formula; space group; method; atomic volume [A^3/atom]; experimental value
Zr3RhAu2Al3; P-62m; DFT-r2SCAN; 18.1; -
Gd3 N6 Ta2; I4/mmm, tetragonal; DFT-r2SCAN; 14.0; -
Cl6 Hg1 Pa1 Rb2; R3, rhombohedral; r2SCAN+rVV10; 39.2; -
ordered Zr0.5Ti0.5Si; P2_1/m, monoclinic; DFT-r2SCAN; 16.3; -
Ni1 Ru1 Sc1 Zn1; F-43m, cubic; DFT-r2SCAN; 14.1; -
In1 S4 Sb1; Imma, orthorhombic; DFT-r2SCAN; 24.0; -
(NH4)2Fe(C2O4)Cl3·2H2O; P21/m; r2SCAN+U+rVV10; 11.2; volume = 10.74 Å³/atom (293 K, diffraction)
Au1 Cu4 Sb3 Sr2; P-4m2, tetragonal; DFT-r2SCAN; 21.6; -
Pd4Au3Al; I4/mmm; DFT-r2SCAN; 15.7; -
Ga1 Mg1 Zn1; Amm2, orthorhombic; DFT-r2SCAN; 17.4; -
C5H4IN2O2Rh; P2_1/c, monoclinic; r2SCAN+rVV10; 14.3; volume = 15.09 Å³/atom (180 K, diffraction)
C7H4FeN2O6; Pna2_1, orthorhombic; r2SCAN+rVV10; 10.9; -
Ni2 P2 Y1; P4/nmm, tetragonal; DFT-r2SCAN; 14.2; -
Ni3Pd; P63/mmc; DFT-r2SCAN; 11.8; -
Au5 Sn1; R32, rhombohedral; DFT-r2SCAN; 18.4; volume = 17.88 Å³/atom (diffraction)
Bi2 C1 La2 Y2; I4/mmm, tetragonal; r2SCAN+rVV10; 28.4; -